DFT results

InAl₂N₃ (Immm)
functional: PET-MAD-S 1.6 (machine-learned potential)
min. optical phonon freq. at Γ (imag. as negative): -132.4 cm^-1

SnReS₄ (P-6m2), at a pressure of 1 GPa
functional: r2SCAN+rVV10
density of states N(E) averaged over approximately E_F ± 0.2 eV: 0.334 states/eV per atom

Cd₂HgS₂Se (P3m1)
functional: PBE+D3(BJ)
remark: without LO-TO splitting
highest Γ-point phonon frequency: 287 cm^-1

3R-MoSSe (R3m), at a pressure of 2 GPa
functional: PBE+D3(BJ)
cell volume per atom: 17.7 Å3/atom

BaFe₂Cr₂O₈ (R-3)
functional: PBE+U
unit cell dimension a: 5.114 angstrom
c lattice constant: 23.12 angstrom

Mo₂SSe₃ (P-3m1), 20% unlike-species pairs, P-3m1 ordering
functional: PBE+D3(BJ)
E_form: -0.75 eV per atom

gamma-InSe (R3m)
functional: PBE+D3(BJ)
cell volume per atom: 29.3 Å3/atom

In₃NPAs (P3m1), (0001)-plane biaxial strain: +3%
functional: PET-OMAD-S (machine-learned potential)
E(ε) − E(0): 15.44 meV per atom
average in-plane stress (tensile positive): 3.490 GPa

Sr₂Ca₂Bi₂O (Imm2)
functional: SevenNet-0 (machine-learned potential)
min. optical phonon freq. at Γ (imag. as negative): 36.39 cm^-1

K2ClBr (R-3m), +2.25% biaxial strain in the (0001) plane
functional: DFT (LDA)
remark: without LO-TO splitting
highest Γ-point phonon frequency: 153 cm^-1

LiMg (P-6m2), (10-10)-plane biaxial strain: -0.75%
functional: DFT-PBE
min. optical phonon freq. at Γ (imag. as negative): 146.1 cm^-1

ZrTiSi₂ (P2₁/m), (100)-plane biaxial strain: +0.5%
functional: DFT-PBE
cell volume per atom: 16.5 Å3/atom

RuNiSi4 (P4/mmm)
functional: DFT (LDA)
E_form: -0.43 eV per atom

SrSnHfTiO₆ (F-43m)
functional: MACE-MPA-0 (machine-learned potential)
E_form: -2.94 eV per atom

Pb₂RuSnO₆ (I4/m)
functional: MACE-MPA-0 (machine-learned potential)
remark: without LO-TO splitting
highest Γ-point phonon frequency: 631 cm^-1

HfSSe (P3m1), (0001)-plane biaxial strain: +0.5%
functional: PBE+D3(BJ)
unit cell dimension a: 3.678 angstrom
c lattice constant: 5.901 angstrom
theoretical density: 6.955 g cm⁻³
⟨d_NN⟩: 2.587 angstrom
shortest bond length from Hf to its first coordination sphere: 2.543 angstrom
largest Hf–ligand distance in the first coordination shell: 2.675 angstrom

Cs₂LiSbI₆ (Fm-3m), (001)-plane biaxial strain: -0.75%
functional: DFT-PBEsol
theoretical density: 4.734 g cm⁻³
⟨d_NN⟩: 3.150 angstrom
shortest bond length from Li to its first coordination sphere: 2.876 angstrom
largest Li–ligand distance in the first coordination shell: 2.939 angstrom
relative change in the (001) interplanar spacing: 0.519 %

ScInSn (F-43m)
functional: DFT-PBEsol
E_form: -0.01 eV per atom

cubic lead titanate (Pm-3m), at a pressure of 12 GPa
functional: DFT (LDA)
hole effective mass m_h* harmonically averaged over directions: 0.396 m0

Ti₂N₂O (Cmc2₁), uniaxial strain ε = -1% along [100]
functional: DFT-PBE
remark: doubtful
hole effective mass m_h* harmonically averaged over directions: 1.848 m0

Sc₂Pt₃Si₂ (Pbam), (010)-plane biaxial strain: +0.75%
functional: DFT-PBE
density of states N(E) averaged over approximately E_F ± 0.4 eV: 0.251 states/eV per atom
E(ε) − E(0): 1.704 meV per atom
average in-plane stress (tensile positive): 2.201 GPa

Hf₂TiN₃ (C2/m), uniaxial ε_[001] = +3.6%, ε_⊥ = 0
functional: DFT-PBE
⟨d_NN⟩: 2.201 angstrom
shortest bond length from Hf to its first coordination sphere: 2.193 angstrom
largest Hf–ligand distance in the first coordination shell: 2.311 angstrom

Sb₆SeTe₈ (Cm), shear strain of +1.2% between the [010] and [001] directions
functional: PBE+D3(BJ)
remark: doubtful: the gap is so narrow that the bands may be crossed or inverted
calculated band-gap energy: 0.09 eV

iron diantimonide (Pnnm)
functional: DFT-PBEsol
theoretical density: 8.585 g cm⁻³
⟨d_NN⟩: 2.525 angstrom
unit cell dimension a: 5.776 angstrom
b: 6.428 angstrom
c lattice constant: 3.119 angstrom
average nearest-neighbor distance at the 6-coordinate Fe site: 2.542 angstrom
measured: density = 8.16 g/cm³ (loellingite, 298 K), a = 5.833, b = 6.538, c = 3.197 Å (diffraction, on the paper's own axes)